Calculated properties

MACE-MPA-0 (machine-learned potential) predicts that cubic MgIrRhAl [F4̄3m, no. 216] has a shear modulus (Hill average) of 94.91 GPa, a Young's modulus (Hill average) of 240.7 GPa, an elastic constant C11 of 289.6 GPa, an elastic constant C12 of 114.6 GPa, an elastic constant C44 of 100.2 GPa and a Poisson's ratio (Hill average) of 0.268. HSE06 predicts that monoclinic InGa₂BAs₄ [Pm, no. 6] has a mean electron mass of 0.07 electron masses. optPBE-vdW gives pyrite-type zinc dioxide a volume of 10 Å³ per atom. HSE06 gives monoclinic Na₂TlInBr₄ [P2/m, no. 10] a lowest optical phonon at the zone centre (negative if imaginary) of 28.73 cm⁻¹. HSE06 predicts that tetragonal HfSnO₄ [I4₁/a, no. 88] (remark: doubtful: the cell and its end members may not have kept one structure) has an energy of mixing from HfO2 and SnO2 in the P42/nmc structure of -25.42 meV/atom. WC predicts that orthorhombic Nb₅Ag [Cmmm, no. 65] has a density of states within about 0.2 eV of the Fermi level of 0.982 states/eV per atom. DD-RSH-CAM predicts that rhombohedral ordered Rb₂Se₀.₅Te₀.₅ [R3̄m, no. 166] (-3.6% biaxial strain in the (11-20) plane) has a calculated band gap of 3.8 eV. HSE06 gives tetragonal Y₂TiNbSi₂ [P4̄m2, no. 115] (remark: doubtful: the cells may be in different spin or electronic states, so their differences needn't come from the stated change) a density of states within about 0.2 eV of the Fermi level of 0.401 states/eV per atom. r2SCAN+D3(BJ) predicts that TePI [P3m1] has a lattice constant a of 3.929 Å, a lattice constant c of 6.665 Å, a density of 5.321 g/cm³, a mean distance to the nearest neighbour of 2.785 Å and a mean distance from P to its 6 nearest neighbours of 2.826 Å. HSE06 gives CuCd2InSe4 [Cm] (+1% biaxial strain in the (010) plane) a calculated band gap of 0.6 eV. Measurements on unstrained CuCd2InSe4 (alloy, F-43m) find a band gap of 1.05 eV. HSE06 predicts that orthorhombic ThSF₂ [Pmmn, no. 59] has a lattice constant a of 4.102 Å, a lattice constant b of 5.245 Å, a lattice constant c of 6.005 Å, a density of 7.764 g/cm³ and a mean distance to the nearest neighbour of 2.550 Å. PBEsol gives rhombohedral ordered MgIn₀.₅Ga₁.₅O₄ [R3̄m, no. 166] a shear modulus (Hill average) of 72.10 GPa, a Young's modulus (Hill average) of 188.6 GPa, an elastic constant C11 of 272.5 GPa, an elastic constant C12 of 113.7 GPa and an elastic constant C13 of 97.31 GPa. r2SCAN+rVV10 gives MnCo2CuN [P4/mmm] a volume of 11 Å³ per atom. r2SCAN gives Ba2Pd2SiGe5 [Amm2] a volume of 21 Å³ per atom. EV93 gives rhombohedral SbInF₆ [R3̄, no. 148] (remark: doubtful) a hole mass (harmonic mean over directions) of 1.690 m_e. r2SCAN+D3(BJ) predicts that tetragonal ordered Mg₀.₆Zn₀.₄Se [I4̄m2, no. 119] (+3% uniaxial strain along [110]) (remark: without LO-TO splitting) has a top optical phonon of 345 cm⁻¹. r2SCAN predicts that tetragonal Fe₂Pd₃Cu [P4/mmm, no. 123] has a density of 10.08 g/cm³, a mean distance to the nearest neighbour of 2.643 Å, a lattice constant a of 2.740 Å, a lattice constant c of 10.85 Å and a mean distance from the Cu site to its 12 nearest neighbours of 2.669 Å. HSE06 gives Hf4NiSi [I422] a density of states within about 0.2 eV of the Fermi level of 0.742 states/eV per atom. HSE06 predicts that orthorhombic RuPtO₄ [Cmmm, no. 65] (remark: doubtful) has a volume of 11 Å³ per atom. LDA predicts that monoclinic Y₂ZrN₃ [C2/m, no. 12] has a density of states within about 0.4 eV of the Fermi level of 0.193 states/eV per atom. vdW-DF-cx gives NbF4 [I4/mmm] (-2% uniaxial strain along [100]) a volume of 13 Å³ per atom. WC gives trigonal W₂TiCuAl₈ [P312, no. 149] a density of states within about 0.4 eV of the Fermi level of 0.549 states/eV per atom. HISS+SOC gives orthorhombic ordered Zn₀.₇₅Cd₀.₂₅S [Amm2, no. 38] a calculated smallest direct gap of 3.495 eV. When Zn0.75Cd0.25S (alloy, P63mc) is measured, the band gap is 3.2 eV (film, optical absorption). LDA gives orthorhombic TaRh₂ [Cmmm, no. 65] a calculated band gap of 0.0 eV. GFN1-xTB (tight binding) predicts that hexagonal Co₃Si [P6₃/mmc, no. 194] (-1.2% uniaxial strain along [0001]) has an energy relative to the unstrained cell of 1.213 meV/atom and a uniaxial stress, positive in tension of -3.795 GPa. PBEsol gives hexagonal ordered KSe₀.₅S₀.₅ [P6₃mc, no. 186] (remark: doubtful) a mean electronic relative permittivity of 3.872 and a long-wavelength refractive index (mean over directions) of 1.968. SevenNet-0 (machine-learned potential) predicts that hexagonal Zr₃CuPd₂Al₃ [P6̄2m, no. 189] (remark: doubtful: it relaxed to a cell whose proportions differ from the given one's by over 8%) has a bulk modulus of 128 GPa. PBEsol gives Al2B3N5 [R3m] (-2.25% biaxial strain in the (0001) plane) (remark: without LO-TO splitting) a top optical phonon of 1220 cm⁻¹. PBEsol predicts that cubic Ba₂LuFeO₆ [Fm3̄m, no. 225] (remark: not the ground state) has a shear modulus (Hill average) of 88.75 GPa, a Young's modulus (Hill average) of 223.5 GPa, an elastic constant C11 of 286.1 GPa, an elastic constant C12 of 88.90 GPa, an elastic constant C44 of 82.73 GPa and a largest spin moment on one atom of 2.229 μB. PBEsol predicts that monoclinic MgZnPbSnS₄ [P2/m, no. 10] (-1.2% uniaxial strain along [010]) (remark: without LO-TO splitting) has a top optical phonon of 261 cm⁻¹. r2SCAN predicts that Al5N2SbP2 [Cm] has a mean distance from P to its 4 nearest neighbours of 2.350 Å and a mean distance from Sb to its 4 nearest neighbours of 2.616 Å. r2SCAN+SOC predicts that orthorhombic TiIr [Cmcm, no. 63] has an energy of formation of -0.9 eV per atom.